Relaxed structures from a DFT study of interstitial Pt in MgAl2O4 (Fd-3m)

They can include metastable forms and reference structures, such as a clean host or a free molecule. Learned potentials proposed many of the starting structures, and made any amorphous part.

A periodic cell (Al24Mg12O48Pt, charge +2), relaxed in HSE06 with forces of up to 0.41 eV/Å left:
85
Lattice="-8.0847 -4.0424 4.0424 -4.0424 4.0424 8.0847 -4.0424 8.0847 -4.0424" pbc="T T T"
Al -4.076 6.051 -2.061
O -5.991 6.159 -1.972
O -4.168 6.15 -0.188
O -5.913 7.916 -0.186
O -10.042 3.889 -0.143
Al -6.086 6.022 -0.107
Al -2.045 2.02 -0.028
Al -8.138 4.026 -0.03
O -3.956 1.936 0.051
O -6.226 4.154 0.075
O -7.997 5.929 0.115
Mg -7.108 1.046 0.99
Mg -11.128 5.059 0.973
Mg -6.092 8.139 1.715
O -2.145 1.945 1.848
O -3.945 0.17 1.871
O -10.229 1.879 1.876
Al -4.055 2.095 1.906
O -7.995 4.141 1.895
O -6.177 6.062 1.89
Al -2.045 0.026 1.98
Al -6.077 4.085 1.974
Al -8.148 5.984 2.037
O -5.997 2.191 2.104
O -12.244 3.919 2.056
O -4.217 4.077 2.056
O -10.033 6.189 2.119
O -8.174 -0.075 2.174
O -8.117 7.826 2.334
Mg -4.974 -0.963 3.033
Mg -9.134 3.023 3.006
Mg -4.953 6.871 3.234
O -4.125 2.439 3.693
O -10.071 -0.098 3.907
Al -12.117 4.006 3.926
O -5.992 4.05 3.902
O -8.181 -1.836 3.953
Al -6.166 2.191 3.999
Al -4.018 4.173 4.014
Al -10.146 6.025 4.041
O -8.265 6.105 3.973
O -10.052 7.951 3.957
Al -8.278 0.036 4.054
O -7.994 1.882 4.119
O -12.049 5.914 4.138
Al -8.135 8.02 4.141
O -6.162 8.15 4.077
O -10.268 4.111 4.156
O -8.012 9.936 4.158
O -5.678 0.355 4.325
Mg -11.138 1.067 5.009
Mg -11.185 9.085 5.048
Pt -3.942 1.21 5.111
Mg -7.106 5.066 5.115
O -7.995 0.103 5.9
O -6.315 1.999 6
O -12.178 4.105 5.956
O -3.948 4.188 5.964
O -10.279 5.913 5.954
Al -12.126 6.063 6.025
Al -6.072 8.081 6.048
O -7.977 8.156 5.955
Al -8.141 2.057 6.082
Al -10.139 4.026 6.074
O -14.271 6.083 6.081
O -12.311 7.917 6.14
Al -6.161 0.019 6.155
O -10.028 2.139 6.182
O -8.256 3.946 6.167
O -5.921 6.201 6.155
Mg -9.147 7.068 7.049
Mg -9.151 -1.034 7.082
Mg -5.06 3.027 7.075
O -12.322 6.142 7.902
O -8.214 2.157 7.983
O -10.032 3.948 7.974
Al -10.055 2.047 8.142
Al -8.102 4.067 8.067
Al -14.216 6.052 8.08
O -10.192 0.155 8.202
O -6.187 4.181 8.157
O -11.906 1.925 8.311
Al -10.159 0.007 10.087
O -10.177 1.933 10.069
Al -12.08 2.043 10.177

A periodic cell (Al24Mg12O48Pt, charge +1, net moment 1 μB), relaxed in HSE06:
85
Lattice="-8.0847 -4.0424 4.0424 -4.0424 4.0424 8.0847 -4.0424 8.0847 -4.0424" pbc="T T T"
Al -4.073 6.062 -2.059
O -5.981 6.173 -1.94
O -4.164 6.174 -0.165
Al -2.027 1.987 -0.092
O -9.991 3.944 -0.077
O -5.936 7.959 -0.136
O -3.954 1.925 0.034
Al -8.088 4.053 0.018
Al -6.077 6.062 -0.048
O -6.184 4.18 0.135
O -7.99 5.954 0.146
Mg -7.061 1.033 1.04
Mg -11.17 5.065 0.973
O -2.07 1.883 1.736
Mg -6.177 8.333 1.783
O -3.931 0.148 1.861
O -10.239 1.885 1.871
Al -3.994 2.079 1.884
O -6.195 6.098 1.935
Al -2.036 0.01 1.958
Al -6.037 4.074 2.025
O -4.206 4.096 2.047
O -7.946 4.155 1.959
Al -8.15 6.013 2.042
O -8.224 -0.096 2.107
O -12.251 3.918 2.085
O -10.064 6.145 2.147
O -5.913 2.139 2.189
O -8.263 7.883 2.218
Mg -9.177 3.052 2.995
Mg -5.025 -0.925 3.082
Mg -4.918 6.91 3.193
O -3.578 2.448 3.58
O -8.226 -1.91 3.895
O -10.05 -0.124 3.871
O -8.253 6.151 3.948
O -10.071 7.952 3.947
Al -8.198 -0.025 4.045
Al -6.3 2.047 4.029
O -5.907 3.901 3.963
Al -12.136 4.038 3.974
Al -3.952 4.12 4.032
O -6.188 8.183 4.011
O -8.108 1.914 4.146
Al -10.163 6.043 4.058
Al -8.161 8.07 4.083
O -8 9.972 4.133
O -6.325 0.08 4.185
O -10.275 4.136 4.171
O -12.053 5.939 4.164
Pt -4.115 1.19 4.849
Mg -11.102 1.054 4.988
Mg -11.174 9.116 5.041
Mg -7.102 5.031 5.05
O -7.985 8.178 5.922
O -8.134 0.082 5.975
O -6.322 1.871 5.977
O -12.164 4.137 5.972
O -3.895 4.156 5.963
O -10.261 5.93 5.966
Al -6.074 8.074 6.027
Al -6.284 -0.065 6.118
Al -8.203 2.009 6.088
O -8.25 3.928 6.144
Al -10.145 4.039 6.079
Al -12.117 6.115 6.087
O -5.947 6.177 6.098
Al -14.127 8.116 6.087
O -10.069 2.16 6.202
O -13.992 6.193 6.213
O -12.216 7.994 6.216
Mg -5.058 2.991 7.001
Mg -9.285 -1.1 7.14
Mg -9.138 7.1 7.052
O -8.208 2.176 7.973
O -10.021 3.958 7.977
Al -8.089 4.056 8.044
O -12.224 6.195 8.013
O -6.195 4.126 8.102
Al -14.156 6.103 8.093
Al -10.053 2.065 8.163
O -10.101 0.231 8.262
O -11.925 1.894 8.291
Al -12.085 2.026 10.145
O -10.184 1.963 10.076

A periodic cell (Al24Mg12O48Pt), relaxed in HSE06 with forces of up to 0.16 eV/Å left:
85
Lattice="-8.0847 -4.0424 4.0424 -4.0424 4.0424 8.0847 -4.0424 8.0847 -4.0424" pbc="T T T"
Al -4.064 6.057 -2.07
O -5.969 6.156 -1.95
O -4.143 6.158 -0.176
O -5.893 7.93 -0.157
Al -2.033 1.959 -0.112
O -9.977 3.955 -0.062
O -3.955 1.917 0.035
Al -8.075 4.061 0.028
Al -6.063 6.057 -0.047
O -6.174 4.176 0.144
O -7.979 5.954 0.143
Mg -11.177 5.082 0.963
Mg -7.06 1.035 1.071
O -2.045 1.844 1.703
Mg -6.187 8.367 1.749
O -3.915 0.131 1.84
Al -2.021 -0.012 1.935
O -10.232 1.881 1.869
Al -3.984 2.056 1.9
O -6.197 6.104 1.933
Al -6.036 4.057 2.049
O -4.218 4.113 2.048
O -7.94 4.163 1.967
Al -8.15 6.036 2.035
O -8.249 -0.099 2.098
O -12.23 3.906 2.069
O -10.067 6.144 2.146
O -5.896 2.127 2.208
O -8.287 7.9 2.2
Mg -9.165 3.048 2.999
Mg -5.01 -0.854 3.141
Mg -4.922 6.915 3.18
O -3.452 2.495 3.538
O -8.253 -1.922 3.883
O -10.076 -0.136 3.861
O -8.254 6.154 3.943
O -10.078 7.951 3.946
O -5.896 3.888 3.98
Al -12.126 4.032 3.961
Al -10.169 6.053 4.045
O -6.188 8.187 4.004
Al -8.235 -0.032 4.061
O -8.113 1.909 4.149
Al -6.25 1.977 4.1
Al -3.947 4.109 4.053
Al -8.167 8.078 4.055
O -7.99 9.977 4.13
O -6.421 0.03 4.19
O -10.274 4.14 4.166
O -12.059 5.939 4.164
Pt -4.062 1.23 4.811
Mg -11.103 1.045 4.993
Mg -7.112 5.011 5.04
Mg -11.184 9.125 5.023
O -7.988 8.175 5.904
O -8.187 0.063 5.991
O -6.425 1.866 6.032
O -12.16 4.144 5.969
O -3.876 4.181 5.981
O -10.261 5.939 5.961
Al -6.083 8.064 6.013
Al -6.287 -0.042 6.096
Al -8.24 1.994 6.094
O -8.278 3.937 6.143
Al -10.157 4.047 6.082
Al -12.109 6.128 6.092
O -5.963 6.169 6.083
Al -14.111 8.142 6.107
O -10.094 2.169 6.208
O -13.955 6.215 6.237
O -12.196 8.008 6.229
Mg -5.043 2.935 6.925
Mg -9.132 7.1 7.052
Mg -9.359 -1.124 7.166
O -8.237 2.189 7.985
O -10.036 3.972 7.981
Al -8.088 4.049 8.036
O -12.205 6.203 8.032
O -6.19 4.094 8.064
Al -14.144 6.108 8.094
Al -10.063 2.086 8.192
O -10.075 0.266 8.3
O -11.931 1.899 8.296
Al -12.084 2.035 10.149
O -10.179 2.003 10.105

A periodic cell (Al24Mg12O48Pt, charge -1, net moment 1 μB), relaxed in HSE06:
85
Lattice="-8.0847 -4.0424 4.0424 -4.0424 4.0424 8.0847 -4.0424 8.0847 -4.0424" pbc="T T T"
Al -4.141 6.156 -2.108
O -5.99 6.165 -1.862
Al -6.156 8.077 -1.905
O -10.029 3.978 -0.211
Al -8.104 4.052 -0.059
O -4.148 6.183 -0.103
Al -6.089 6.02 -0.023
O -5.96 7.956 -0.034
O -3.954 1.878 0.136
Al -2.06 1.933 0.125
O -6.198 4.121 0.061
O -8.018 5.938 0.061
Mg -7.16 1.018 0.96
Mg -7.11 9.134 1.036
Mg -11.072 4.993 1.085
O -10.36 2.106 1.834
O -6.242 5.885 1.821
O -8.017 4.142 1.853
O -4.026 0.111 1.988
O -2.181 1.884 1.984
Al -4.123 1.985 2.028
O -4.214 3.83 2.034
Al -6.107 3.996 1.98
Al -8.118 6.06 1.976
O -8.28 7.959 2.021
O -6.014 2.113 2.118
O -10.003 6.18 2.122
O -12.308 3.975 2.156
Al -10.219 0.378 2.351
O -8.349 0.625 2.44
Mg -5.118 7.148 2.612
Mg -5.149 -1.024 3.047
Mg -9.025 2.972 3.004
O -6.33 8.397 3.605
O -4.183 2.132 3.912
O -5.954 3.94 3.882
Al -4.042 4.041 3.925
O -8.176 6.21 3.895
O -9.979 7.996 3.913
Al -8.089 8.141 3.947
Al -12.075 4.064 4.005
Al -10.065 6.081 4.015
O -8.142 -1.852 4.081
O -10.089 -0.149 4.076
Al -8.102 0.099 4.144
Al -6.083 2.055 4.051
O -10.158 4.174 4.087
O -11.964 5.98 4.096
O -8.081 10.101 4.091
O -6.22 0.147 4.16
O -7.94 2.051 4.296
Mg -6.995 5.121 5.04
Mg -11.092 9.146 5
Mg -11.187 1.078 5.222
O -3.818 4.022 5.846
O -11.929 4.222 5.857
O -10.171 5.995 5.916
O -7.97 8.279 5.927
O -7.97 0.158 5.997
O -6.154 1.934 5.983
Al -10.04 4.085 6.021
Al -12.084 6.104 6.001
O -13.969 6.256 6.013
Al -6.077 0.028 6.052
Al -8.049 2.107 6.104
O -9.907 2.205 6.097
O -12.195 8.016 6.108
O -8.167 4.008 6.211
O -5.831 5.381 6.548
Mg -9.076 -1.023 7.044
Mg -5.186 3.221 7.025
Mg -9.052 7.085 7.064
O -11.933 1.801 7.598
Al -14.212 6.133 7.938
O -12.275 6.225 7.895
Al -10.154 2.057 7.996
O -8.231 2.156 7.986
O -10.01 3.958 7.955
O -10.179 0.137 8.091
Al -8.118 4.041 8.126
O -6.259 4.013 8.428
Pt -13.06 3.116 8.998
Al -10.025 -0.002 9.958
O -10.261 1.883 9.955
Al -12.089 1.683 10.428

A periodic cell (Al24Mg12O48Pt, charge -2), relaxed in HSE06 with forces of up to 0.26 eV/Å left:
85
Lattice="-8.0847 -4.0424 4.0424 -4.0424 4.0424 8.0847 -4.0424 8.0847 -4.0424" pbc="T T T"
Al -4.09 5.999 -1.963
Al -6.103 8.026 -1.999
O -6.006 6.15 -1.874
O -9.782 4.954 -0.659
O -4.17 6.218 -0.097
O -5.964 7.995 -0.107
Al -2.023 1.933 0.027
O -3.935 1.856 0.108
Al -6.003 6.076 0.093
O -5.959 4.249 0.228
Al -8.41 4.208 0.301
O -7.813 6.025 0.284
Mg -11.058 4.991 0.943
O -9.911 3.485 1.049
Mg -7.034 9.112 1.046
Mg -6.462 0.301 1.617
O -4.039 0.045 1.903
O -2.159 1.835 1.932
Al -4.024 1.996 2.033
Al -5.988 4.095 2.043
O -6.043 6.059 2.024
O -12.316 3.906 2.095
O -7.812 4.303 2.128
O -9.946 6.208 2.074
Al -7.935 6.16 2.122
O -8.296 -0.166 2.196
O -10.378 1.59 2.233
O -5.896 2.113 2.166
O -4.085 3.898 2.158
O -8.171 8.035 2.162
Mg -9.129 2.978 2.815
Mg -5.04 -1.319 3.119
O -8.229 -1.97 3.945
Al -10.097 6.048 3.935
O -8.198 6.222 3.944
O -10.013 7.988 3.861
O -10.036 -0.255 4.036
Al -8.141 -0.04 4.047
O -6.17 0.08 4.05
Al -6.047 2.019 4.033
O -4.109 2.123 3.956
O -5.891 3.905 3.961
Al -12.116 4.046 3.952
Al -4.026 4.049 4.031
O -10.195 4.136 4.038
O -12.024 5.925 4.029
O -7.971 1.891 4.108
Al -8.142 8.087 4.099
O -6.259 8.124 4.24
O -7.99 9.975 4.226
Mg -11.157 0.997 4.983
Mg -7.082 5.041 4.969
Mg -11.093 9.118 4.979
O -11.996 4.161 5.818
O -10.159 5.935 5.779
O -12.232 7.901 5.844
O -7.957 0.104 5.913
O -6.148 1.894 5.915
Al -10.089 4.065 5.928
O -3.862 4.185 5.942
Al -12.102 6.09 5.929
Al -6.035 -0.012 6.018
Al -8.083 2.021 5.988
Al -14.054 8.068 5.955
O -8.125 8.085 5.976
O -10.002 2.126 6.078
O -8.164 3.906 6.087
O -5.981 6.074 6.191
Al -6.172 7.933 6.151
O -14.087 6.235 6.287
Mg -9.106 -1.002 7.019
Mg -4.997 3.017 7.058
Mg -13.046 3.216 7.135
Mg -9.242 6.995 7.128
O -9.964 3.98 7.805
Al -10.146 2.073 7.948
O -8.203 2.131 7.885
Al -8.082 4.019 8.009
O -10.216 0.162 8.147
O -12.068 1.89 8.127
O -6.197 4.078 8.192
Al -14.132 5.951 8.309
Pt -11.678 6.002 8.253
O -10.327 2.377 9.721
Al -12.136 2.016 10.085

A periodic cell (Al24Mg12O48Pt, charge +5, net moment 1 μB), relaxed in HSE06 with forces of up to 0.34 eV/Å left:
85
Lattice="-8.0847 -4.0424 4.0424 -4.0424 4.0424 8.0847 -4.0424 8.0847 -4.0424" pbc="T T T"
Al -4.084 6.015 -1.987
Al -5.985 8.029 -1.998
O -5.965 6.163 -1.909
O -9.981 4.096 -0.161
Mg -9.706 6.218 -0.224
Al -8.01 4.028 -0.056
O -4.138 6.151 -0.103
O -5.957 7.958 -0.123
Al -1.929 1.985 -0.029
Al -6.052 6.065 -0.005
O -3.833 1.86 0.073
O -6.128 4.145 0.129
O -7.908 5.898 0.164
Mg -7.079 9.048 0.984
Mg -11.241 4.91 1.118
Mg -7.842 1.839 1.642
Pt -5.919 -0.007 1.89
O -4.003 0.15 1.865
O -10.005 1.857 1.913
O -2.042 1.862 1.873
O -7.906 3.962 1.916
O -6.162 5.975 1.945
O -9.977 6.199 1.938
Al -3.887 2.098 1.983
Al -5.992 4.16 1.991
Al -8.033 6.083 2.039
O -7.891 -0.129 2.062
O -5.871 1.971 2.069
O -4.111 3.919 2.078
Al -10.068 8.094 2.144
O -12.232 3.839 2.199
O -8.207 7.99 2.152
Mg -5.006 7.093 3.057
Mg -9.184 3.147 3.179
O -8.027 -1.913 3.872
O -9.905 -0.141 3.868
O -6.087 0.099 3.867
O -4.088 2.138 3.876
O -5.897 3.913 3.867
O -8.232 6.145 3.9
O -7.896 1.883 4.003
Al -3.978 4.029 3.997
O -10 7.959 3.957
Al -8.079 -0.015 4.055
Al -5.956 2.075 4.055
Al -12.154 4.028 4.09
Al -10.121 6.082 4.106
Al -8.075 8.07 4.052
O -10.265 4.217 4.17
O -12.006 5.948 4.156
O -6.175 8.15 4.185
O -7.923 9.995 4.209
Mg -11.077 1.002 4.997
Mg -7.026 5.077 4.978
Mg -11.134 9.107 5.073
O -7.89 0.11 5.881
O -6.12 1.874 5.883
O -3.849 4.143 5.916
Al -8.037 2.026 5.991
O -11.988 4.141 5.975
Al -10.113 4.069 6.011
O -10.199 5.935 5.986
Al -14.099 7.94 6.01
Al -6.167 8.045 6.045
O -7.981 8.18 5.979
O -9.938 2.15 6.102
O -8.167 3.937 6.095
Al -12.104 6.033 6.071
O -5.866 6.18 6.139
O -12.237 7.954 6.147
O -14.054 6.125 6.181
Mg -4.96 2.978 7.045
Mg -9.021 -1.03 7.053
Mg -9.097 7.032 7.113
Al -10.045 1.919 7.947
O -8.134 2.147 7.893
Al -7.896 4.024 7.909
O -12.274 6.201 7.928
O -11.941 1.875 8.149
O -9.929 3.865 8.058
Al -14.148 6.015 8.052
O -10.144 0.096 8.173
O -6.08 4.116 8.187
O -10.136 2.049 9.931
Al -12.122 1.938 10.017

A periodic cell (Al24Mg12O48Pt, charge +5, net moment 1 μB), relaxed in DD-RSH-CAM with forces of up to 0.24 eV/Å left:
85
Lattice="-8.0847 -4.0424 4.0424 -4.0424 4.0424 8.0847 -4.0424 8.0847 -4.0424" pbc="T T T"
Al -4.077 6.014 -1.988
Al -5.907 8.049 -2.02
O -5.958 6.19 -1.919
O -9.966 4.133 -0.184
O -5.947 7.967 -0.152
Al -8.022 4.036 -0.056
O -4.144 6.161 -0.113
Al -1.904 1.965 -0.015
Al -6.051 6.072 -0.011
O -6.135 4.154 0.131
O -3.864 1.792 0.165
O -7.898 5.901 0.163
Mg -7.068 9.051 0.983
Mg -11.205 4.925 1.105
Mg -7.861 1.841 1.636
O -4.043 0.201 1.744
Pt -5.976 0.017 1.881
O -10.007 1.847 1.908
O -2.047 1.861 1.885
O -7.908 3.954 1.904
O -6.171 5.97 1.938
O -9.95 6.212 1.909
Al -3.879 2.159 2.044
Al -6.011 4.158 1.994
Al -8.034 6.103 2.034
O -7.929 -0.123 2.088
O -5.893 1.984 2.096
O -4.119 3.939 2.087
Al -10.062 8.088 2.137
O -12.195 3.845 2.191
O -8.195 7.991 2.156
Mg -5.008 7.089 3.057
Mg -9.181 3.148 3.186
Mg -5.64 -1.833 3.795
O -8.055 -1.922 3.876
O -9.921 -0.164 3.876
O -6.122 0.103 3.862
O -4.09 2.148 3.878
O -5.893 3.907 3.864
O -8.231 6.141 3.893
O -9.985 7.938 3.949
Al -8.077 -0.02 4.049
O -7.912 1.88 4.02
Al -3.987 4.053 4.018
Al -5.974 2.066 4.051
Al -12.138 4.033 4.095
Al -10.108 6.072 4.133
Al -8.074 8.06 4.051
O -10.26 4.214 4.192
O -11.99 5.947 4.163
O -6.186 8.144 4.193
O -7.917 9.985 4.216
Mg -11.077 1.017 4.998
Mg -7.025 5.064 4.973
Mg -11.113 9.088 5.066
O -7.882 0.095 5.87
O -6.113 1.857 5.871
O -3.848 4.154 5.92
Al -8.037 1.995 5.977
Al -10.119 4.059 6.047
O -11.998 4.15 5.97
O -10.202 5.93 5.996
Al -14.1 7.944 6.015
O -7.979 8.177 5.988
O -9.935 2.141 6.11
O -8.151 3.91 6.077
Al -12.106 6.037 6.077
O -12.235 7.951 6.146
Al -6.168 8.038 6.055
O -14.055 6.135 6.189
O -5.882 6.174 6.16
Mg -4.96 2.972 7.041
Mg -9.01 -1.014 7.071
Mg -9.116 7.027 7.129
O -8.107 2.088 7.864
Al -7.918 3.933 7.864
O -12.296 6.216 7.929
Al -10.035 1.939 7.956
O -9.855 3.847 8.009
Al -14.15 5.99 8.051
O -10.154 0.111 8.188
O -11.949 1.879 8.163
O -6.088 4.114 8.189
O -10.163 2.094 9.928
Al -12.126 1.949 10.024

A periodic cell (Al24Mg12O48Pt, charge +4), relaxed in DD-RSH-CAM with forces of up to 0.12 eV/Å left:
85
Lattice="-8.0847 -4.0424 4.0424 -4.0424 4.0424 8.0847 -4.0424 8.0847 -4.0424" pbc="T T T"
Al -2.042 4.024 -1.984
Al -4.064 6.078 -1.974
O -5.975 6.216 -1.858
O -9.99 3.968 -0.054
O -4.205 6.241 -0.075
Al -2.071 1.992 0.012
Al -8.095 4.028 0.037
Al -6.067 6.052 0.012
O -6.137 8.049 0
O -3.993 1.826 0.148
O -6.197 4.21 0.153
O -7.98 6.1 0.156
Mg -7.089 0.992 1.033
Mg -11.163 5.045 1.039
O -10.241 1.886 1.932
O -2.183 1.884 1.897
O -7.96 4.191 1.934
O -6.178 6.071 1.941
O -8.114 8.016 1.932
Mg -6.173 8.444 1.933
Al -2.028 0.006 2.003
Al -4.081 2.07 1.985
Al -6.061 4.05 2.035
O -8.234 -0.15 2.141
O -5.976 2.153 2.13
Al -8.063 6.015 2.067
O -4.18 3.921 2.157
O -12.295 3.964 2.199
O -9.96 6.127 2.186
O -3.953 0.115 2.261
Mg -5.183 -1.285 2.904
Mg -9.108 3.028 3.034
Mg -4.929 6.894 3.206
O -10.066 -0.14 3.944
O -4.197 2.084 3.943
O -5.97 3.936 3.928
O -8.192 6.243 3.931
O -8.219 -1.902 3.951
Al -8.238 -0.021 4.006
Al -6.15 2.103 3.984
O -9.977 7.968 3.999
O -6.198 8.196 4.046
O -5.936 0.144 4.099
Al -3.883 0.362 4.12
O -7.993 1.836 4.124
Al -4.03 3.976 4.099
Al -12.08 4.068 4.057
Al -10.103 6.03 4.116
O -10.229 4.143 4.204
O -11.993 5.95 4.198
Al -8.087 8.096 4.2
O -7.996 9.972 4.211
Mg -11.17 1.013 5.06
Mg -7.098 5.053 5.058
Mg -11.14 9.129 5.091
O -8.032 0.1 5.921
O -6.257 1.968 5.906
Al -8.169 2.033 6.043
O -3.968 4.087 5.991
O -12.17 4.159 5.987
O -10.237 5.924 5.999
O -7.976 8.189 6.013
Pt -6.064 0.012 6.063
O -8.245 3.909 6.142
Al -10.146 4.023 6.102
Al -12.098 6.144 6.123
Al -14.192 8.024 6.073
O -10.041 2.12 6.185
O -5.985 6.159 6.196
O -12.236 8.02 6.236
O -13.992 6.215 6.27
Mg -9.147 -1.092 7.117
Mg -5.073 2.997 7.109
Mg -9.131 7.063 7.136
O -8.225 2.126 7.974
O -10.017 3.882 7.995
Al -8.129 4.014 7.981
O -12.229 6.204 8.031
Al -10.123 1.936 8.086
O -10.231 0.04 8.213
O -6.266 4.109 8.235
Al -14.142 6.136 8.162
O -11.992 1.786 8.268
O -10.307 1.791 9.954
Al -12.175 1.94 10.136

A periodic cell (Al24Mg12O48Pt, charge +3, net moment 1 μB), relaxed in DD-RSH-CAM:
85
Lattice="-8.0847 -4.0424 4.0424 -4.0424 4.0424 8.0847 -4.0424 8.0847 -4.0424" pbc="T T T"
Al -4.045 6.023 -1.992
Al -6.018 8.033 -2.006
O -5.92 6.143 -1.895
O -9.981 4.119 -0.174
O -4.118 6.15 -0.095
O -5.921 7.939 -0.098
Al -1.958 1.99 -0.033
Al -8.015 4.03 -0.048
Al -6.031 6.053 -0.005
O -3.822 1.895 0.069
O -6.128 4.136 0.125
O -7.899 5.882 0.175
Mg -7.069 9.05 0.974
Mg -11.269 4.934 1.089
Mg -7.829 1.771 1.619
O -3.8 0.15 1.813
Pt -5.948 -0.012 1.913
O -10.066 1.903 1.887
O -2.005 1.894 1.87
O -7.906 3.952 1.903
O -6.157 5.932 1.941
O -9.964 6.187 1.932
Al -3.872 2.032 1.973
Al -5.987 4.096 1.994
Al -8.025 6.07 2.036
O -8.215 -0.112 2.104
O -5.879 1.999 2.099
O -4.114 3.891 2.095
O -8.197 7.97 2.139
Al -10.071 8.086 2.087
O -12.23 3.847 2.204
Mg -5.007 7.088 3.046
Mg -9.187 3.14 3.167
Mg -5.643 -1.823 3.786
O -8.057 -1.907 3.863
O -9.954 -0.149 3.908
O -6.161 0.096 3.933
O -4.091 2.131 3.882
O -5.899 3.898 3.873
O -8.224 6.136 3.89
O -9.981 7.941 3.924
Al -8.118 -0.01 4.035
O -7.921 1.895 4.02
Al -5.97 2.049 4.04
Al -3.982 4.027 3.996
Al -8.063 8.073 4.041
Al -12.137 4.026 4.093
Al -10.108 6.075 4.112
O -6.184 8.173 4.149
O -10.248 4.216 4.2
O -11.989 5.954 4.161
O -7.93 10 4.181
Mg -11.08 0.987 5.032
Mg -7.037 5.043 4.998
Mg -11.101 9.101 5.067
O -7.897 0.114 5.878
O -6.117 1.866 5.873
O -3.86 4.154 5.9
Al -8.032 2.023 6.019
O -11.981 4.162 5.978
O -10.197 5.952 5.985
Al -14.112 7.995 6.007
Al -6.086 8.041 6.042
O -7.939 8.191 5.95
O -9.937 2.145 6.122
O -8.151 3.916 6.122
Al -10.086 4.072 6.079
Al -12.103 6.049 6.07
O -5.907 6.149 6.141
O -14.051 6.164 6.172
O -12.235 7.964 6.152
Mg -4.978 2.998 7.023
Mg -9.018 -1.007 7.058
Mg -9.054 7.045 7.105
O -8.107 2.095 7.891
O -12.3 6.223 7.927
Al -10.026 1.959 7.974
O -9.838 3.861 8.018
Al -7.916 4.019 7.999
Al -14.165 6.026 8.039
O -11.952 1.879 8.147
O -10.151 0.115 8.178
O -6.049 4.139 8.156
O -10.199 2.029 9.936
Al -12.156 1.975 10.018

A periodic cell (Al24Mg12O48Pt, charge +2), relaxed in DD-RSH-CAM with forces of up to 0.17 eV/Å left:
85
Lattice="-8.0847 -4.0424 4.0424 -4.0424 4.0424 8.0847 -4.0424 8.0847 -4.0424" pbc="T T T"
Al -4.072 6.052 -2.066
O -5.983 6.16 -1.969
O -4.163 6.152 -0.198
O -5.898 7.903 -0.189
O -10.035 3.889 -0.148
Al -6.077 6.02 -0.11
Al -2.056 2.017 -0.024
Al -8.134 4.03 -0.03
O -3.959 1.928 0.066
O -6.223 4.16 0.08
O -7.984 5.929 0.114
Mg -7.111 1.042 0.993
Mg -11.129 5.063 0.971
Mg -6.081 8.141 1.698
O -3.94 0.168 1.874
O -10.232 1.876 1.871
O -2.152 1.941 1.851
Al -4.057 2.092 1.92
O -7.988 4.153 1.891
O -6.173 6.067 1.889
Al -2.044 0.023 1.983
Al -6.075 4.085 1.975
Al -8.138 5.993 2.035
O -5.995 2.192 2.107
O -12.245 3.919 2.059
O -4.222 4.071 2.063
O -10.02 6.199 2.116
O -8.19 -0.083 2.177
O -8.093 7.831 2.335
Mg -4.972 -0.967 3.036
Mg -9.131 3.023 3.001
Mg -4.949 6.887 3.24
O -4.14 2.438 3.706
O -8.197 -1.835 3.948
O -10.08 -0.101 3.904
Al -12.112 4.005 3.922
O -5.998 4.036 3.899
O -10.045 7.951 3.94
Al -6.165 2.183 3.992
Al -4.022 4.168 4.015
Al -10.143 6.028 4.039
O -8.271 6.114 3.968
Al -8.303 0.033 4.05
O -7.986 1.871 4.117
O -12.04 5.913 4.139
Al -8.129 8.024 4.133
O -6.163 8.154 4.089
O -10.269 4.117 4.157
O -8.005 9.939 4.159
O -5.645 0.368 4.343
Mg -11.147 1.067 5.014
Mg -11.179 9.085 5.044
Pt -3.941 1.216 5.117
Mg -7.111 5.065 5.107
O -7.992 0.103 5.886
O -10.282 5.909 5.949
O -7.978 8.159 5.944
O -6.317 1.993 6.001
O -12.18 4.114 5.951
O -3.946 4.189 5.965
Al -12.125 6.064 6.027
Al -6.082 8.079 6.045
Al -6.167 0.016 6.146
Al -8.135 2.059 6.085
Al -10.131 4.027 6.072
O -14.267 6.075 6.091
O -12.313 7.915 6.141
O -10.021 2.145 6.179
O -8.256 3.943 6.176
O -5.931 6.201 6.164
Mg -9.152 -1.035 7.085
Mg -5.069 3.034 7.083
Mg -9.142 7.066 7.052
O -12.319 6.152 7.902
O -8.225 2.157 7.982
O -10.033 3.94 7.969
Al -10.062 2.044 8.14
Al -8.108 4.065 8.076
Al -14.212 6.052 8.078
O -10.201 0.157 8.207
O -6.198 4.185 8.168
O -11.916 1.915 8.308
Al -10.16 0.008 10.089
O -10.19 1.932 10.063
Al -12.09 2.039 10.177
